First-principles data

Q: What does DFT-r2SCAN give for Co2Al (space group P-3m1)?
A: The net moment is 0.96 μB/atom.

Task: estimate the DFT-PBE result for MgZnO2 (space group P3m1) (+2% uniaxial strain along [0001]).
Answer: energy relative to the unstrained cell 1.659 meV/atom and uniaxial stress, positive in tension 2.168 GPa

Task: estimate the PET-OMat-S (machine-learned potential) result for AlGaTi2 (space group Cmmm, #65).
Answer: volume 16.0 Å³/atom

Task: estimate the DFT-r2SCAN result for CdTiO3 (space group R3c) (remark: doubtful: it includes the strain energy of another functional's geometry).
Answer: energy relative to the Imma structure -7.40 meV/atom

Task: estimate the PET-MAD-S 1.6 (machine-learned potential) result for NW2 (space group P-3m1, #164).
Answer: volume 12.2 Å³/atom

Q: What does DFT-PBEsol give for CuMnS2 (space group R-3m) (remark: not the ground state)?
A: The net moment is 1.00 μB/atom.

Q: What does rSCAN give for ScLa2InO6 (space group R3) (remark: doubtful: it includes the strain energy of another functional's geometry)?
A: The energy of formation is -3.35 eV/atom.

Task: estimate the DFT-PBEsol result for CaO2Zn (space group P-4m2, #115) ((001) plane strained biaxially by +1.5%, remaining dimensions unchanged).
Answer: mean distance to the nearest neighbour 2.087 Å, shortest distance from O to its first shell of neighbours 2.025 Å and longest distance from O to its first shell of neighbours 2.270 Å

Task: estimate the DFT-PBE result for O2Si (space group C2, #5) ((001) plane strained biaxially by +2%, remaining dimensions unchanged).
Answer: mean distance to the nearest neighbour 1.636 Å, shortest distance from O to its first shell of neighbours 1.627 Å and longest distance from O to its first shell of neighbours 1.659 Å

Task: estimate the DFT-PBE result for TiMo (space group Cmmm).
Answer: volume 15.9 Å³/atom

Experiment gives HfO2 (P21/c) a volume of 11.53 Å³/atom (diffraction).
Q: What does revPBE give for HfO2 (space group P42/nmc)?
A: The volume is 11.6 Å³/atom.

Q: What does PET-OMat-S (machine-learned potential) give for Fe6Ni5Pt (space group P4/mmm, #123) (uniaxially strained by +0.8% along [110])?
A: The energy relative to the unstrained cell is 0.305 meV/atom and the uniaxial stress, positive in tension is 1.037 GPa.

Q: What does DFT-PBEsol give for GeO5Y2 (space group C2/c, #15) (ε_biax = +1.2% in the (100) plane) (remark: doubtful)?
A: The hole mass (harmonic mean over directions) is 1.810 m_e.

Task: estimate the DFT-PBEsol result for C7Mo2Si5 (space group R3m, #160).
Answer: energy of formation 0.01 eV/atom

Q: What does DFT-PBE give for NaLaVO4 (space group I4mm)?
A: The net moment is 0.12 μB/atom.

When MnSe (Fm-3m) is measured, the formation enthalpy is -154.81 kJ/mol, or -0.80224 eV/atom.
Task: estimate the DFT-PBE result for MnSe (space group P63/mmc) (remark: not the ground state; doubtful: it includes the strain energy of another functional's geometry).
Answer: energy of formation -0.35 eV/atom

Task: estimate the DFT-PBE result for Pt8GeSi7 (space group Pm) (-1.2% biaxial strain in the (001) plane).
Answer: lattice constant a 5.952 Å, lattice constant b 3.592 Å, lattice constant c 11.52 Å, density 12.34 g/cm³, mean distance to the nearest neighbour 2.442 Å and shortest distance from Si to its first shell of neighbours 2.422 Å

Q: What does rev-vdW-DF2 give for O2PbSn (space group P4mm, #99)?
A: The lattice constant a is 3.921 Å, the lattice constant c is 4.937 Å, the density is 7.831 g/cm³, the mean distance to the nearest neighbour is 2.259 Å, the shortest distance from Sn to its first shell of neighbours is 2.225 Å and the longest distance from Sn to its first shell of neighbours is 2.225 Å.

Q: What does DFT-PBEsol give for Ni2Pd (space group P-3m1, #164)?
A: The bulk modulus is 212 GPa.

Task: estimate the DFT-PBEsol result for CrLiMg6O8 (space group P4/mmm, #123).
Answer: net moment 0.19 μB/atom

Task: estimate the DFT-PBEsol result for AsGa3PSb (space group Imm2, #44).
Answer: transverse speed of sound in a polycrystal 2.802 km/s and elastic Debye temperature 322.9 K

Task: estimate the DFT-PBE result for Co7Cu (space group P4/mmm, #123) ((001) plane strained biaxially by -1.5%, remaining dimensions unchanged).
Answer: density of states within about 0.2 eV of the Fermi level 1.109 states/eV per atom, spin polarisation near the Fermi level -72.31 %, largest spin moment on one atom 1.636 μB and mean in-plane stress, positive in tension -6.893 GPa

Task: estimate the vdW-DF-cx result for Al3As2Sb (space group P3m1, #156).
Answer: mean electron mass 0.33 m_e

Task: estimate the DFT-r2SCAN result for CoPdNi6 (space group P4/mmm).
Answer: density of states within about 0.2 eV of the Fermi level 1.068 states/eV per atom, spin polarisation near the Fermi level -72.47 % and largest spin moment on one atom 2.060 μB

Experimentally, unstrained GeTe (R3m) has an optical gap of 0.5 eV.
Task: estimate the HSE06@PBE result for alpha-GeTe (ε_biax = +1.6% in the (0001) plane).
Answer: calculated band gap 0.72 eV

Task: estimate the HSE06@PBE result for Ge3SnTe4 (space group C2/m, #12).
Answer: calculated smallest direct gap 0.343 eV

Q: What does PET-MAD-S 1.6+D3(BJ) (machine-learned potential) give for Al2SeS (space group P-3m1) (P3m1 order with 0% unlike pairs)?
A: The energy relative to the P-6m2 order with 33% unlike pairs is 0.120 meV/atom.

Q: What does PBE+D3(BJ) give for AlB7N8 (space group Imm2, #44)?
A: The volume is 9.5 Å³/atom.

Experimentally, Nb (Im-3m) at ambient pressure has a volume of 18.07 Å³/atom (diffraction).
Q: What does SevenNet-l3i5 (machine-learned potential) give for body-centered cubic Nb (at 6 GPa)?
A: The volume is 17.7 Å³/atom.

Q: What does DFT-PBE give for Ba2O6TiZr (space group P4/mmm, #123) (ε_biax = -2% in the (001) plane)?
A: The mean in-plane stress, positive in tension is -7.183 GPa.

Task: estimate the DFT-PBE result for ZB AsGa ((001) plane strained biaxially by +2%, remaining dimensions unchanged).
Answer: energy relative to the unstrained cell 7.789 meV/atom and mean in-plane stress, positive in tension 2.537 GPa

Task: estimate the AM05 result for NaBiO2 (space group R-3m).
Answer: calculated band gap 0.94 eV